Calculated properties

| Formula | Symmetry | Case | Method | Result | measured |
|---|---|---|---|---|---|
| TlPd3O4 | Fm-3m | - | r²SCAN | ρ_calc 8.76 g/cm^3; energy above the lowest-energy combination of other phases -95 meV per atom; E_coh per atom 3.93 eV per atom | density = 8.74 g/cm³ (cubic) |
| tetragonal BST 50/50 | I4mm, no. 107 | - | r²SCAN | calculated smallest valence-to-conduction band separation at the same k-point 2.26 eV | BaSrTi2O6 (alloy, Pm-3m): smallest direct gap = 3.96 eV (film, optical transmittance) |
| tetragonal ZnAg2SiTe4 | I-4, no. 82 | - | the study of doping limits (r²SCAN+rVV10, against HSE06's band edges) | n-type doping limit below the CBM 1.00 eV; p-type doping limit relative to the valence band maximum 0.02 eV | - |
| 2H delafossite silver indium oxide | - | - | r²SCAN+rVV10 | ρ_calc 7.26 g/cm^3; energy above the lowest-energy combination of other phases -22 meV per atom; E_coh per atom 4.15 eV per atom | - |
| (010)-oriented orthorhombic YTeF surface | Cmcm, no. 63 | - | r²SCAN | E_vac − E_VBM 4.5 eV | - |
| tetragonal PtPd14Mg | P4/mmm, no. 123 | - | r²SCAN | largest atom-resolved magnetic moment 0.41 μ_B; spontaneous magnetization 0.23 T; absolute spin polarisation at the Fermi level 49 %; energy change from FM to the most stable non-FM ordering 5 meV per magnetic atom | - |
| trigonal CrAl7Ag8O16 | P-3m1, no. 164 | - | r²SCANh | net spin moment 0.0 μB/atom | - |
| cubic CdMg26Se27 | Fm-3m, no. 225 | - | r²SCANh | calculated energy gap 2.9 eV | - |
| orthorhombic Zn3IrCa | Cmcm, no. 63 | neutral V_Ca center | r²SCAN | vacancy-induced change in total magnetic moment 0.00 μ_B | - |
| orthorhombic Sn2ZrSe4 | Pbam, no. 55 | - | r²SCAN+rVV10 | shear modulus of elasticity 12 GPa; modulus of elasticity 30 GPa | - |
| ilmenite sodium bismuthate(V) | R-3, no. 148 | - | r²SCAN+rVV10 | DOS effective mass of electrons m_de 0.39 m_e; DOS effective mass m_d* for holes 24.82 m_e; minimum interband spacing to the next-higher band over near-edge electron states 2.37 eV; lightest principal electron mass 0.36 m_e; heaviest principal electron mass 0.49 m_e; absolute CBM offset between spin channels 0.00 eV | - |
| orthorhombic GaMg2PN4 | Pmn2_1, no. 31 | - | a hybrid's calculation of manganese's light (HSE06 ΔSCF on r²SCAN+U's structure, scaled to measurement) | Mn²⁺ emission energy 1.849 eV | - |